Calculations on the (130) Ga1 N1 Zr3 surface in Cmcm with r2SCAN yield an adsorption energy of intact H₂O (r²SCAN) of -1.00 eV. Calculations on Ca1 O4 W1 in P2/c with r2SCAN yield a B0 of 84 GPa. Experimentally, Ca1 O4 W1 (scheelite, I41/a) has a bulk modulus of 74 GPa (powder, ADXRD in diamond-anvil cell).